Calculated properties

We ran HSE06 on cadmium replacing zinc in tetragonal ZnGaAlS4 (I-4, No. 82) (1 of 5 replaced) and found that its calculated max. energy gap near EF is 3.942 eV and its calculated occupied-unoccupied gap is 3.942 eV.
We ran HSE06 on a neutral nitrogen vacancy (site 2 of 3) in rhombohedral Al2B4N5As (R3, No. 146) (48-atom supercell) and found that its calculated max. energy gap near EF is 1.084 eV, its calculated occupied-unoccupied gap is 0.763 eV, its total spin magnetic moment of the cell is 1 μ_B and its largest local spin magnetic moment μ_spin is 0.109 μ_B.
We ran r²SCANh on CaNiPt3O8 (R-3m) and found that its calculated max. energy gap near EF is 3.167 eV, its calculated occupied-unoccupied gap is 3.167 eV and its largest local spin magnetic moment μ_spin is 1.748 μ_B.
We ran PBEsol on nickel replacing tellurium (4-fold site) in tetragonal Ga2Te5 (I4/m, No. 87) (1 of 20 replaced) and found that its calculated max. energy gap near EF is 0.723 eV and its calculated occupied-unoccupied gap is 0.723 eV. Experimentally, Ga2Te5 (I4/m) has a smallest direct gap of 1.36 eV (film, optical absorption corrected for scattering).
When a neutral phosphorus vacancy (site 1 of 2) in orthorhombic K2P3 (Fddd, No. 70) (40-atom supercell) is calculated with evGW0@r²SCAN (remark: doubtful), the calculated max. energy gap near EF is 1.622 eV.
When selenium replacing oxygen (3-fold site) in orthorhombic CdSnO3 (Pnma, No. 62) (with 8.33% selenium) is calculated with PBE0, the calculated max. energy gap near EF is 2.154 eV and the calculated occupied-unoccupied gap is 2.154 eV. Experiment gives undoped CdSnO3 (Pnma) a band gap of 3.0 eV (powder).
We ran WC on Cs8Tl4Rh4BrCl23 (P4mm) and found that its calculated max. energy gap near EF is 1.343 eV and its calculated occupied-unoccupied gap is 1.343 eV.
We ran rMS-RPBEl on a neutral phosphorus vacancy (next to 1 Ga and 3 In) in monoclinic In2GaP3 (P21, No. 4) (24-atom supercell) and found that its calculated max. energy gap near EF is 0.545 eV and its calculated occupied-unoccupied gap is 0.000 eV.
When silicon replacing aluminum in tetragonal NaMg2AlS4 (I-42m, No. 121) (1 of 8 replaced) is calculated with N12 (remark: doubtful: the moment doesn't fit the electron count, so bands are partly filled on this k-mesh), the calculated max. energy gap near EF is 3.139 eV and the calculated occupied-unoccupied gap is 0.000 eV.
We ran SCAN0 on monoclinic RbK2TlCl4 (P2/m, No. 10) and found that its calculated max. energy gap near EF is 6.076 eV and its calculated occupied-unoccupied gap is 6.076 eV.
When the neutral strontium self-interstitial in cubic Cs2SrCdCl6 (Fm-3m, No. 225) (30-atom supercell) is calculated with r2SCAN, the calculated max. energy gap near EF is 4.224 eV and the calculated occupied-unoccupied gap is 0.270 eV.
We ran r2SCAN on Ge substituting for Sb in La3SbO3 (C2/m) (25% Ge) (remark: doubtful) and found that its calculated max. energy gap near EF is 0.479 eV.